Computed values

## Ba2N2F (C2/c)
PET-MAD-S 1.6 (machine-learned potential) results
remark: without LO-TO splitting
highest zone-center phonon frequency: 1311 cm-1

## SrCaMgGa (F-43m)
SevenNet-0 (machine-learned potential) results
remark: without LO-TO splitting
highest zone-center phonon frequency: 150 cm-1

## SrHSI (P63mc)
TPSS results
remark: doubtful
hole mass (harmonic mean over directions): 1.075 m_e

## GaSCl (P21/m)
HSE06+D3 results
calculated band gap: 3.99 eV

## AcInF6 (R-3m), at a pressure of 8 GPa
HSE06+BSE results
binding energy of the lowest direct exciton: 1.150 eV
refractive index at 589 nm with excitons: 1.665

## Sr5BaO6 (C2/m)
r²SCAN results
remark: without LO-TO splitting
highest zone-center phonon frequency: 430 cm-1

## ordered K0.5Na0.5AuTe (Amm2)
r²SCAN+D3(BJ) results
mean electron effective mass: 0.41 m_e

## Sc3RhIn3Si2 (P-62m)
AM05 results
formation energy: -0.62 eV/atom

## ScWO4 (Cmmm), same cell size and shape as DyWO4
PBEsol+U results
remark: doubtful: the cells may be in different spin or electronic states, so their differences needn't come from the stated change
density of states within about 0.2 eV of the Fermi level: 0.643 states/eV per atom

## B7P2As3Sb2 (R3m), +1.2% (11-20) biaxial strain
HSE results
volume: 14.5 Å³/atom

## Ba2Ag2CoO2Se2 (I4/mmm)
rVV10 results
net magnetic moment: 0.25 μB/atom

## C15 SrPd2
GGA-PBEsol results
calculated band gap: 0.00 eV

## TaPt5 (Cmmm), at a pressure of 2 GPa
GGA-PBEsol results
lowest optical phonon at the zone centre (negative if imaginary): 98.13 cm⁻¹

## Ag2AuIn (P4/mmm)
r²SCAN results
elastic constant C13: 83.43 GPa
elastic constant C33: 118.7 GPa
elastic constant C44: 28.31 GPa
Poisson's ratio (Hill average): 0.402

## RhPt2Zn (P4/mmm)
HSE results
elastic constant C13: 187.8 GPa
elastic constant C33: 307.6 GPa
elastic constant C44: 107.4 GPa
Poisson's ratio (Hill average): 0.339
longitudinal speed of sound in a polycrystal: 4.622 km/s
transverse speed of sound in a polycrystal: 2.282 km/s

## ordered AlSI0.5Br0.5 (Cm), shear strain of +2.4% between the [010] and [100] directions
HSE06+D3 results
calculated smallest direct gap: 2.846 eV
energy relative to the unstrained cell: 0.278 meV/atom
shear stress: 0.127 GPa

## Sc2Ni2Ga (Immm)
vdW-DF2 results
volume: 17.0 Å³/atom

## Nb5Cu (P4/mmm)
r²SCAN results
remark: without LO-TO splitting
highest zone-center phonon frequency: 226 cm-1

## KAgH3 (I4/mmm)
HSE results
remark: without LO-TO splitting
highest zone-center phonon frequency: 1657 cm-1

## Ba3GeN (Pm-3m)
vdW-DF2 results
density of states within about 0.2 eV of the Fermi level: 1.525 states/eV per atom
shear modulus (Hill average): 14.04 GPa
Young's modulus (Hill average): 36.74 GPa
elastic constant C11: 45.33 GPa
elastic constant C12: 25.14 GPa
elastic constant C44: 17.52 GPa

## BaSrHfNbO6 (F-43m)
r²SCAN results
density: 7.093 g/cm³
mean distance to the nearest neighbour: 2.209 Å
lattice constant a: 8.216 Å
mean distance from the Hf site to its 6 nearest neighbours: 2.080 Å

## GaAl2BSb4 (Pm)
HSE results
longitudinal speed of sound in a polycrystal: 4.866 km/s
transverse speed of sound in a polycrystal: 2.862 km/s
elastic Debye temperature: 318.5 K

## C3Si7 (Imm2)
r²SCAN results
lowest optical phonon at the zone centre (negative if imaginary): -574.2 cm⁻¹

## Ti2N (P-31m)
HSE results
remark: doubtful: it includes the strain energy of another functional's geometry
formation energy: -1.35 eV/atom
experimental value: Ti2N (P42/mnm): formation enthalpy = -397.4 kJ/mol (handbook value quoted as experimental)

## VIr2Ga (Fm-3m)
GGA-PBEsol results
lowest optical phonon at the zone centre (negative if imaginary): 115.6 cm⁻¹

## ordered Mg2NBr0.5I0.5 (R-3m)
r²SCAN results
hole mass (harmonic mean over directions): 0.378 m_e

## TiRu (P4/mmm)
RPA@r²SCAN results
formation energy: -0.77 eV/atom
experimental value: TiRu (Pm-3m): formation enthalpy = -154 kJ/mol (by calorimetry)

## Au3BiS4 (I-42m)
DFT-LDA results
density of states within about 0.2 eV of the Fermi level: 0.576 states/eV per atom

## CdAs2 (I4122), -4.5% (110) biaxial strain
BLYP+D3(BJ)-ATM results
volume: 23.6 Å³/atom

## MgCu4Sn (F-43m)
HSEsol results
calculated band gap: 0.00 eV

## Cs2CaH2F2 (I4/mmm), at a pressure of 1 GPa
HSE results
calculated smallest direct gap: 4.569 eV

## ordered Cd0.4Hg0.4Zn0.2Se (R3m), +2.4% (10-10) biaxial strain
HSE results
calculated smallest direct gap: 0.441 eV
energy relative to the unstrained cell: 7.868 meV/atom
mean in-plane stress, positive in tension: 1.878 GPa